{"compound": "Cs2CuAgPo2", "space_group": "P-4m2", "method": "GGA-PBEsol", "remark": "doubtful: the cell and its end members may not have kept one structure", "energy of mixing ΔE_mix (reference states: CsAgPo and CsCuPo, both in space group P4/nmm) [meV per atom]": 19.01}
{"compound": "Cs2ZrSe3", "space_group": "Cmcm", "method": "DD-r2SCANH", "calculated VBM–CBM gap [eV]": 3.08}
{"compound": "Cs3VO4", "space_group": "Imm2", "system": "with the lattice vectors of Tl3VO4", "method": "HISS", "calculated E_g^dir [eV]": 6.378}
{"compound": "LiAlSn2O6", "space_group": "R3", "method": "GGA-PBEsol", "direction-averaged optical dielectric constant": 4.157, "polarization-averaged long-wavelength refractive index": 2.039, "double refraction (n_e − n_o)": -0.011}
{"compound": "zinc-blende ZnS", "space_group": "F-43m", "system": "-0.5% biaxial strain in the (111) plane", "method": "DFT-LDA", "energy relative to the unstrained structure [meV per atom]": 0.487, "mean in-plane stress σ_∥ (positive = tensile) [GPa]": -0.820}
{"compound": "OsO4", "space_group": "I-42m", "system": "at p = 6 GPa", "method": "HSE06+D3", "calculated E_g^dir [eV]": 4.426}
{"compound": "NiB", "space_group": "I4_1/amd", "method": "r²SCAN", "bulk modulus K [GPa]": 275}
{"compound": "Ga4AlP5", "space_group": "I-4m2", "method": "r²SCAN", "calculated VBM–CBM gap [eV]": 1.85}
{"compound": "LaY2In3", "space_group": "P4/mmm", "method": "vdW-DF3-opt1", "frequency of the lowest Γ-point optical mode (negative values denote imaginary frequencies) [cm^-1]": 67.42}
{"compound": "t-HfO2", "method": "vdW-DF3-opt1", "cell volume per atom [Å³/atom]": 10.9, "measured": "HfO2 (P21/c): volume = 11.53 Å³/atom (diffraction)"}
{"compound": "HfTi2Au", "space_group": "P4/mmm", "method": "GGA-PBEsol", "frequency of the lowest Γ-point optical mode (negative values denote imaginary frequencies) [cm^-1]": 79.64}
{"compound": "MgSnTe", "space_group": "F-43m", "system": "with the lattice vectors of MgPtTe", "method": "GGA-PBEsol", "density of states N(E) averaged over approximately E_F ± 0.2 eV [states/eV per atom]": 0.468, "average v_F [10⁵ m/s]": 8.071, "intraband plasma frequency ω_p (isotropic average) [eV]": 6.797, "direction-averaged ρλ [10⁻¹⁶ Ω m²]": 10.36}